Calculated properties

Compound	Symmetry	Case	measured	Method	Result
triclinic HfMn7Na32O32	P1	-	-	r²SCANh	calculated density 3.12 g/cm3; E_compound − E_competing phases 25 meV atom⁻¹
orthorhombic AgC4N3	Ima2	-	-	DD-r²SCANH with spin-orbit coupling	calculated bandgap energy 5.96 eV
MgSb2O6	P42/mnm	-	volume 10.97 Å³/atom (diffraction)	r²SCAN+U+rVV10	mean atomic volume 11.1 Å³/atom
monoclinic TiHf2N2	C2/m	-	-	DFT (r2SCAN)	total magnetic moment per atom 0.00 Bohr magnetons per atom
monoclinic Al24Ga7YN32	Cm	-	-	r²SCANh	calculated fundamental gap including spin–orbit effects 4.85 eV; calculated density 4.04 g/cm3; E_compound − E_competing phases 37 meV atom⁻¹
monoclinic V2Zr2C3	C2/m	(31-1) surface, sites: 1	-	RPA, on RPBE's structures	hydrogen adsorption energy in the random phase approximation -1.11 eV
hexagonal BeHf6Sb2	P-62m	-	-	r²SCAN+rVV10	total magnetic moment per atom 0.00 Bohr magnetons per atom
monoclinic SnZnNa2O4	P2/m	-	-	r²SCAN+rVV10	bulk elastic modulus 115 GPa
hexagonal SnPdSc	P-62c	(10-10) surface	-	DFT (r2SCAN)	surface energy 1.27 J/m2
CaCu5-type Ni5Th	-	(30-31) surface	-	DFT (r2SCAN)	electron work function 3.95 eV
Zn2SnGeP4	I-4	-	-	hybrid DFT (HSE06)	calculated smallest direct gap 2.06 eV; calculated fundamental gap including spin–orbit effects 1.87 eV
monoclinic MnCd31O16Te16	C2	-	-	DFT (r2SCAN)	bulk elastic modulus 66 GPa